Calculated properties

VTa₂NbS₈ (vanadium tantalum niobium sulfide) (Pmmm), -2% biaxial strain parallel to (001) by DFT (PBEsol) => net magnetic moment μ 0.03 μ_B/atom
intermetallic FeCo₉ (P6̄m2), at 4.5 GPa by DFT-LDA => net magnetic moment μ 1.60 μ_B/atom
Zn₂CrMn₂O₈ (zinc chromium manganese oxide) (Pmn2₁) by PBE+U => net magnetic moment μ 0.61 μ_B/atom
Sr₂TiRuO₆ (strontium titanium ruthenium oxide) (P4/mmm), +2.4% biaxial (001) strain at constant perpendicular cell length by r2SCAN meta-GGA (remark: doubtful) => net magnetic moment μ 0.20 μ_B/atom
TaNb3CrN5 (R3m), at 4 GPa by DFT (PBEsol) => net magnetic moment μ 0.18 μ_B/atom
Mn2CoNi (Pmmm) by PW91 => net magnetic moment μ 0.00 μ_B/atom
VFeO₃ (vanadium iron oxide) (R32) by DFT (PBEsol) => net magnetic moment μ 0.94 μ_B/atom; vs experiment: VFeO3 (phase not stated): saturation moment per atom = 0.03 μB (4.2 K, at 11 kG, weak net moment, vibrating coil magnetometer)
CrB₃P (P2₁/c) by DFT (PBE) => net magnetic moment μ 0.00 μ_B/atom
GdYPt2Pb2 (R3m) by DFT (PBEsol) => net magnetic moment μ 1.24 μ_B/atom
Rb₃V₂F₉ (rubidium vanadium fluoride) (P6₃/mmc) by r2SCAN meta-GGA => net magnetic moment μ 0.29 μ_B/atom
YMnGe (Pnma) by DFT (PBE) => net magnetic moment μ 0.00 μ_B/atom
L12 Fe3Pt (Pm-3m) by revPBE => net magnetic moment μ 2.17 μ_B/atom; vs experiment: saturation moment per atom = 2.24 μB (Cu3Au type, 0 K, ordered state)
intermetallic FeCoPdNi (Pmmm), -3% biaxial strain parallel to (100) by r2SCAN meta-GGA => net magnetic moment μ 1.47 μ_B/atom; vs experiment: unstrained FeCoPdNi (alloy, Fm-3m): saturation moment per atom = 1.453 μB (50 K, isothermal magnetization)
CdV₂P₄O₁₄ (P1̄) by DFT (PBE) => net magnetic moment μ 0.19 μ_B/atom
intermetallic Mn₃Co₂Ni (P3̄m1) by DFT (PBE) => net magnetic moment μ 2.19 μ_B/atom
PtNi2 (Immm), -3% uniaxial strain along [100] by r2SCAN meta-GGA => net magnetic moment μ 0.64 μ_B/atom